DFT results

Formula; Symmetry; Case; Theory; Remark; Result; experiment
MnB2; P6/mmm; +1.5% biaxial strain in the (0001) plane; LDA; -; "density of states within about 0.4 eV of the Fermi energy 0.225 states/eV per atom; max. atomic spin moment ms 2.460 Bohr magnetons"; unstrained MnB2 (P6/mmm): ordered moment = 2.6 μB (powder, for Mn, neutron diffraction)
InH2F; P4/mmm; -0.75% [001] uniaxial strain; LAK; -; density of states within about 0.2 eV of the Fermi energy 0.044 states/eV per atom; -
Sn2SSe3; C2/m; +2% biaxial strain in the (100) plane, other dimensions held; PBE+D3(BJ); -; "strain energy Es 7.985 meV per atom; mean biaxial stress (tension positive) 2.492 GPa"; -
MnCo2Ni; P4mm; -; PET-OMat-S (machine-learned potential); without LO-TO splitting; highest phonon wavenumber at q = 0 (without LO–TO splitting) 252 1/cm; -
ordered Sn0.375Ge0.375Si0.25; Pmm2; [010] axis strained by +2%, remaining dimensions unchanged; PBE0; -; calculated energy gap 0.0 eV; -
Ga2S2Te; I41md; +2.4% biaxial strain in the (001) plane; PBEsol; -; volume per atom 26 Å3/atom; -
willemite-II Si3N4; I-43d; -; PBEsol; without LO-TO splitting; highest phonon wavenumber at q = 0 (without LO–TO splitting) 921 1/cm; Si3N4 (P63/m): highest zone-centre phonon = 1047 cm⁻¹ (Raman)
Nb2Zr3HfN6; P3m1; +0.5% biaxial strain parallel to (0001); PET-OMat-S (machine-learned potential); -; "strain energy Es 0.643 meV per atom; mean biaxial stress (tension positive) 1.730 GPa"; -
Ba2ZrTiO6; P4mm; on the lattice of Pb2ZrTiO6; PBE; -; "mean nearest-neighbour distance 2.122 Å; Ba-site bond length averaged over the 4 nearest neighbours 2.822 Å"; -
NaNbS3; R3c; -; HSE06; -; calculated lowest direct bandgap 1.424 eV; -
GaSrLiP2; I-4m2; -1% [110] uniaxial strain; HSE06@PBE; -; calculated energy gap 1.4 eV; -
zinc-blende CdTe; F-43m; -3% [111] uniaxial strain; Stillinger-Weber (force field); -; "strain energy Es 4.285 meV per atom; uniaxial normal stress (compression negative) -1.313 GPa"; -